Computed values

1. Zr2Ti2CN3 [R3m, rhombohedral]: DFT (r2SCAN) electronic density of states near the Fermi level (within about 0.4 eV) 0.339 states/eV per atom
2. ZrTiO4 [Pmc2_1, orthorhombic], neutral point defect V_O (next to 2 Zr), 24-atom cell, from the pure elements: DFT (PBEsol) formation energy 6.4 eV
3. Ge3Si5 [P3m1, trigonal], point defect Sb_Si (site 3 of 5), 1 in 20: DFT-LDA calculated energy gap between occupied and unoccupied states 0.000 eV
4. 1T-PtSe2, two-dimensional (2D) nanosheet, 2 layers: PBE+D3(BJ) energy of cleavage 0.7 J/m²
5. monoclinic WO3 [P2_1/c, monoclinic], neutral point defect V_O (site 6 of 6), 32-atom cell, W-rich: TPSS (remark: doubtful: it includes the strain energy of another functional's geometry) formation energy 1.4 eV
6. Cu2AlGaO4 [P-3m1, trigonal]: hybrid DFT (HSE06) calculated band gap 2.7 eV; vs lab value: CuAl0.5Ga0.5O2 (alloy, R-3m): band gap 2.84 eV (optical absorption)
7. PbO, neutral point defect V_Pb in a sheet, 36-atom cell, O-rich: DFT (r2SCAN) (remark: doubtful: it includes the strain energy of another functional's geometry) formation energy 2.2 eV
8. Ga4C3 [R-3m, rhombohedral]: DFT (PBEsol) (remark: doubtful: the gap is so narrow that the bands may be inverted) m_e* 0.21 m₀
9. MgCdZn3Se5 [R3m]: hybrid DFT (HSE06) calculated band gap 2.1 eV
10. 2H-SiC [P6_3mc, hexagonal], point defect Al_Si, under -0.5% of biaxial strain in the (0001) plane, 25% Al: DFT (PBE) calculated energy gap between occupied and unoccupied states 0.000 eV
11. InS [Pnnm, orthorhombic]: hybrid DFT (HSE06) calculated largest spacing between adjacent energy levels near the Fermi level 2.301 eV, calculated energy gap between occupied and unoccupied states 2.301 eV; vs lab value: band gap 2.07 eV (β, orthorhombic, indirect)
12. Ga4Te2SeS [P3m1, trigonal], point defect Hg_Ga (site 3 of 4), 6.25% Hg: PBE+D3(BJ) (remark: doubtful: the moment doesn't fit the electron count, so bands are partly filled on this k-mesh) net μ_spin per cell 0.551 Bohr magnetons, maximum atom-resolved spin moment 0.029 Bohr magnetons
13. ferrite (Fe): r2SCAN+rVV10 magnetization M 2.6 μ_B/atom; vs lab value: saturation moment per atom 2.22 μB (ground state)
14. nevskite (BiSe) [P-3m1, trigonal], point defect S_Se (site 2 of 3), 16.7% S: PBE+D3(BJ) lattice parameter a 4.196 Å, unit-cell parameter c 22.60 Å, avg. dopant–NN distance (6 neighbors) 2.982 Å, relative variation of the volume per atom -1.475 %
15. Co2InSb [C2/m, monoclinic]: DFT (PBEsol) lattice parameter a 12.20 Å, lattice parameter b 4.142 Å, unit-cell parameter c 5.104 Å, density 9.227 g/cc, average nearest-neighbor distance ⟨d_NN⟩ 2.526 Å, β (conventional cell) 98.29 °
16. SnSiO4 [Pnc2, orthorhombic]: rigid-ion Morse (force field) (remark: doubtful: it relaxed to a cell whose proportions differ from the given one's by over 8%) volume per atom 11 Å3/atom
17. BaSrTiZrO6 [F-43m], N substituting for O, 16.7% N: DFT (PBE) net μ_spin per cell 1 Bohr magnetons, maximum atom-resolved spin moment 0.263 Bohr magnetons
18. TiGeSi [F222, orthorhombic]: DFT (r2SCAN) lattice parameter a 4.901 Å, lattice parameter b 8.429 Å, unit-cell parameter c 8.647 Å
19. NaBiSe2 [Fd-3m, cubic]: PBE0 calculated band gap 2.7 eV
20. high quartz (SiO2): DFT (PBEsol) calculated band gap 5.5 eV; vs lab value: SiO2 (phase not stated): band gap 9.0 eV (300 K)
21. BAs, point defect Si_B in a sheet, 1 in 16: HSEsol net μ_spin per cell 1 Bohr magnetons, maximum atom-resolved spin moment 0.169 Bohr magnetons
22. Li3In2 [R-3m, rhombohedral]: DFT (PBE) electronic density of states near the Fermi level (within about 0.4 eV) 0.219 states/eV per atom
23. 1T-PtSSe, two-dimensional (2D) nanosheet, 1 layer: DFT-LDA (remark: doubtful) ionization energy 5.8 eV
24. GeSiN2O [Cc], (010) surface, 8.5 Å film: DFT-LDA ionization energy 6.7 eV
25. MgZn2O3 [Cm, monoclinic], neutral point defect V_Mg (site 2 of 2), 36-atom cell: DFT (PBEsol) net μ_spin per cell 1.912 Bohr magnetons, maximum atom-resolved spin moment 0.241 Bohr magnetons
26. BaSrZrMnO6 [Pmmm, orthorhombic]: DFT (r2SCAN) (remark: not the ground state; doubtful: it includes the strain energy of another functional's geometry) energy relative to the composition-weighted average of Sr2ZrMnO6 and Ba2ZrMnO6 in their P4/mmm forms 3.371 meV per atom
27. HfPtS4 [P2/m, monoclinic]: MACE-MPA-0+D3(BJ) (machine-learned potential) volume per atom 20 Å3/atom
28. Ti2CN [P-3m1, trigonal], neutral point defect V_Ti (next to 3 C and 3 N), 48-atom cell: DFT (PBEsol) mean radial displacement of the defect's first coordination shell (positive outward) 0.064 Å, displacement d_max of the most displaced host atom 0.102 Å
29. BiSbS3 [P2_1/m, monoclinic], two-dimensional (2D) nanosheet, 1 layer: PBE+D3(BJ) formation energy from the elements -0.4 eV atom⁻¹
30. C49 TiSi2 [Cmcm, orthorhombic], (001) slab, 5.3 Å film: DFT (PBEsol) average nearest-neighbor distance ⟨d_NN⟩ 2.480 Å, extent of the slab's atomic coordinates along the surface normal 3.754 Å, minimum atomic pair distance r_min 2.377 Å
31. NaBiO2 [C2/c, monoclinic]: DFT (PBE) volume per atom 16 Å3/atom; vs lab value: volume 15.60 Å³/atom (diffraction)
32. Fe9In2GeC3 [P-3m1]: LAK electronic density of states near the Fermi level (within about 0.4 eV) 0.623 states/eV per atom, spin polarisation of the electronic states near the Fermi level -58.48 %, maximum atom-resolved spin moment 2.309 Bohr magnetons